DFT results

compound  space group  case  measured  method  volume [Å3/atom]
wurtzite BP  -  -  BP (F-43m): volume = 11.77 Å³/atom (diffraction)  MACE-MPA-0+D3(BJ) (machine-learned potential)  11.4
B2 OsAl  -  -  -  LDA  13.1
WMoN2  Pmm2  -  -  r²SCAN  10.1
rosiaite-type PbSb₂O₆  -  -  volume = 14.54 Å³/atom (diffraction)  PBEsol  14.7
GaSb-I  -  -  -  PBEsol  28.5
ordered In₀.₂₅Ga₀.₇₅As  P4̄m2, tetragonal  -  -  GFN1-xTB (tight binding)  24.3
wurtzite CdSe  -  at 2 GPa  CdSe (P63mc) at ambient pressure: volume = 28.05 Å³/atom (diffraction)  Stillinger-Weber (force field)  26.7
GaBPSb  P3m1, trigonal  uniaxially strained by -3% along [0001]  -  PBEsol  18.5
CuIr  P4/mmm  -  -  PBEsol  12.9
cubic SrF2  Fm-3m  -  volume = 16.26 Å³/atom (diffraction)  PBE  16.8
Cu₃Al  Pm3̄n, cubic  -  -  AM05  12.1
erlichmanite (OsS₂)  -  -  volume = 14.79 Å³/atom (diffraction)  PBEsol  14.7